Formula, Space group, System, Functional, Remark, Result, expt.
Zr3Au2In, P4/mmm, -, DFT-LDA, -, formation energy -0.53 eV per atom, -
Ba2Al7Ge, P-4m2, -, r2SCAN meta-GGA, -, lattice constant a 4.628 Å; lattice constant c 11.03 Å; density 3.768 g/cm³; mean distance to the nearest neighbour 2.869 Å, -
ZnSc2GeN4, Pm, -, LMBJ, -, electron effective mass 0.31 electron masses, -
Al4NP2As, P-4m2, -, DFT (PBEsol), doubtful, hole mass (harmonic mean over directions) 0.305 m_e, -
SiGe, I212121, -, PET-OMAD-S (machine-learned potential), -, volume 21.2 Å³ per atom, -
Te, P3121, +1% uniaxial strain along [0001], GW (G₀W₀@r²SCAN), -, theoretical smallest direct gap 0.969 eV, unstrained Te (P3221): band gap = 0.33 eV
SrLa2PbO6, R-3, -, DFT (PBEsol), -, elastic Debye temperature 325.6 K, -
TiRuCN, Pmm2, -, r2SCAN meta-GGA, -, theoretical band gap 0.00 eV, -
Ba2Y2Ag2S4TeSe, Amm2, -, DFT (PBEsol), -, electron effective mass 0.86 electron masses, -
ZnSn, Pm-3m, -, r²SCAN+SOC, -, formation energy 0.30 eV per atom, -
AlBAs2, R3m, at 5 GPa, DFT-LDA, -, volume 16.8 Å³ per atom, -
Ba2GaAl, R3m, -, r2SCAN meta-GGA, -, lowest optical phonon at the zone centre (negative if imaginary) 53.74 cm⁻¹, -
RuNiAl2, Cmmm, -, vdW-DF2, -, density of states within about 0.2 eV of the Fermi level 0.238 states/eV per atom, -
CaZnSi, Imma, -, optB88-vdW, -, density of states within about 0.2 eV of the Fermi level 0.329 states/eV per atom, -
Ba3HfZrTiO9, P3m1, "+2% biaxial strain in the (0001) plane, other dimensions held", HSE06+BSE, -, binding energy of the lowest direct exciton 0.797 eV; refractive index at 589 nm with excitons 2.240, -
NbZr2Zn3, P4/mmm, -, HISS, without LO-TO splitting, highest zone-center phonon 213 cm⁻¹, -
Ga3Al2N5, R3m, -, PET-OMat-S (machine-learned potential), -, volume 11.3 Å³ per atom, -
Sr2AuAl, R3m, -, WC, -, lowest optical phonon at the zone centre (negative if imaginary) 78.14 cm⁻¹, -
MgHg2S3, Imm2, -, DFT (PBEsol), -, volume 24.3 Å³ per atom, -
InCoCu2Sn8, I4/mmm, -, MACE-MPA-0 (machine-learned potential), -, lowest optical phonon at the zone centre (negative if imaginary) 39.67 cm⁻¹, -
MgAu2ZnGa, P3m1, -, DFT (PBEsol), -, lattice constant a 4.503 Å; lattice constant c 5.134 Å; density 10.19 g/cm³; mean distance to the nearest neighbour 2.549 Å, -
CaMg2NSb, P4/mmm, -, SCAN+rVV10, -, hole mass (harmonic mean over directions) 0.105 m_e, -
Ir5LiAl4, P4/mmm, on the lattice of Ir5ZnAl4, r2SCAN meta-GGA, -, mean distance to the nearest neighbour 2.563 Å; mean distance from the Li site to its 14 nearest neighbours 2.724 Å, -
NiPtO3, R-3, -, PBEsol+DMFT, -, largest lasting moment of a d shell in the paramagnet 1.858 μB; largest instantaneous moment of a d shell 1.906 μB, -
W3Mo5, P4mm, -, r2SCAN meta-GGA, -, volume 15.7 Å³ per atom, -
rock-salt MgSe, Fm-3m, +1.2% uniaxial strain along [001], r2SCAN meta-GGA, -, static dielectric constant 17.9, -
Fe3Ge, Pm-3m, "-3% uniaxial strain along [111], other dimensions held", PBEsol+DMFT, -, largest lasting moment of a d shell in the paramagnet 1.650 μB; largest instantaneous moment of a d shell 2.251 μB; mass enhancement of the quasiparticles 4.387, -
CoAg7, Fmmm, -, r2SCAN meta-GGA, -, density of states within about 0.4 eV of the Fermi level 0.306 states/eV per atom; largest spin moment on one atom 2.057 μB, -
Cu3SbS4, P-43m, -2.4% uniaxial strain along [111], PET-OMat-S (machine-learned potential), -, "energy relative to the unstrained cell 2.666 meV/atom; uniaxial stress, positive in tension -1.768 GPa", -
rock-salt PbSe, Fm-3m, -2.4% biaxial strain in the (110) plane, PET-OMAD-S (machine-learned potential), without LO-TO splitting, highest zone-center phonon 80 cm⁻¹, "unstrained PbSe (NaCl type, Fm-3m): zone-centre TO phonon = 44 cm⁻¹ (77 K)"
Na2PtI6, R-3, -3% uniaxial strain along [11-20], rVV10, -, lowest optical phonon at the zone centre (negative if imaginary) 35.34 cm⁻¹, -
HfRu2Ge, P4/mmm, -, GAM, -, lowest optical phonon at the zone centre (negative if imaginary) 148.1 cm⁻¹, -